{"formula": "strontium gallium sulfide (SrGa2S4)", "sg": "Fddd", "xc": "optB88-vdW", "formation energy from the elements [eV atom⁻¹]": -1.27}
{"formula": "Ba2 In1 Sb1 Se5", "sg": "Cmc21", "xc": "HSE06", "formation energy from the elements [eV atom⁻¹]": -1.32}
{"formula": "orthorhombic CsPbBr3", "sg": "Pnma", "xc": "vdW-DF-cx", "formation energy from the elements [eV atom⁻¹]": -1.31}
{"formula": "rutile TiO2", "sg": "P42/mnm", "xc": "MACE-MPA-0 (a learned potential that was trained on PBE), at its own relaxed structure and not DFT's", "formation energy from the elements [eV atom⁻¹]": -2.94, "lab value": "formation enthalpy = -225.7 kcal/mol (rutile)"}
{"formula": "cesium mercury tin sulfide (Cs2HgSn3S8)", "sg": "P212121", "xc": "HSE06", "formation energy from the elements [eV atom⁻¹]": -0.70}
{"formula": "Cu3Mg(OH)6Cl2", "sg": "P-3m1", "xc": "RPBE", "formation energy from the elements [eV atom⁻¹]": -0.93}
{"formula": "O18 Pb2 Se5 V3", "sg": "Pnma", "xc": "revPBE+D3", "remark": "D3 may have made this false", "formation energy from the elements [eV atom⁻¹]": -1.27}
{"formula": "antifluorite Li2Se", "case": "on the r2SCAN structure", "xc": "RPA", "formation energy from the elements [eV atom⁻¹]": -1.46, "lab value": "formation enthalpy = -425.8 kJ/mol (electrochemistry and calorimetry)"}
{"formula": "L12 Cu3Au", "sg": "Pm-3m", "xc": "r2SCAN+D3", "formation energy from the elements [eV atom⁻¹]": -0.04, "lab value": "formation enthalpy = -26.8 kJ/mol (L12)"}
{"formula": "M'-YTaO4", "sg": "P2/c", "xc": "r²SCAN", "formation energy from the elements [eV atom⁻¹]": -3.57, "lab value": "formation enthalpy = -2067 kJ/mol (M' monoclinic, powder, 298 K, oxide melt solution calorimetry with literature oxide enthalpies)"}
{"formula": "Magnéli phase V4O7", "xc": "SCAN", "formation energy from the elements [eV atom⁻¹]": -2.71, "lab value": "formation enthalpy = -631 kcal/mol, or -2.49 eV/atom (298 K)"}
{"formula": "1T-TiTe2", "xc": "r2SCAN-L", "formation energy from the elements [eV atom⁻¹]": -0.80, "lab value": "formation enthalpy = -50.9 kcal/mol"}
{"formula": "m-Li2ZrO3", "xc": "HSE06+D3", "formation energy from the elements [eV atom⁻¹]": -2.94, "lab value": "formation enthalpy = -1760.2 kJ/mol (298.15 K)"}
{"formula": "ytterbium boride (YbB6)", "sg": "Pm-3m", "xc": "LDA", "formation energy from the elements [eV atom⁻¹]": -0.40}
{"formula": "iron germanide (FeGe2)", "sg": "I4/mcm", "xc": "r2SCANh", "formation energy from the elements [eV atom⁻¹]": 0.15}
{"formula": "Ba2BiFeS5", "sg": "Pnma", "xc": "PBEsol", "formation energy from the elements [eV atom⁻¹]": -1.21}
{"formula": "cubic BAs", "sg": "F-43m", "xc": "HSEsol", "formation energy from the elements [eV atom⁻¹]": -0.13}
{"formula": "TlBiS2", "sg": "R-3m", "xc": "RPBE", "formation energy from the elements [eV atom⁻¹]": -0.39}
{"formula": "B3 Cs1 Ge1 O7", "sg": "Pna21", "xc": "optB88-vdW", "formation energy from the elements [eV atom⁻¹]": -2.41}
{"formula": "marcasite-type OsAs2", "xc": "PBE", "formation energy from the elements [eV atom⁻¹]": -0.20}
{"formula": "wurtzite-stannite Cu2MgSiS4", "xc": "optB88-vdW", "formation energy from the elements [eV atom⁻¹]": -0.79}
{"formula": "rutile ZnF2", "sg": "P42/mnm", "xc": "OFR2", "formation energy from the elements [eV atom⁻¹]": -2.30, "lab value": "formation enthalpy = -764.4 kJ/mol (298 K, fluorine bomb calorimetry)"}
{"formula": "zircon-type YbVO4", "xc": "HSE06", "formation energy from the elements [eV atom⁻¹]": -2.98}
{"formula": "D024 ZrPd3", "sg": "P63/mmc", "xc": "optB88-vdW", "formation energy from the elements [eV atom⁻¹]": -0.85, "lab value": "formation enthalpy = -337.6 kJ/mol, or -0.8747 eV/atom (powder, direct synthesis calorimetry)"}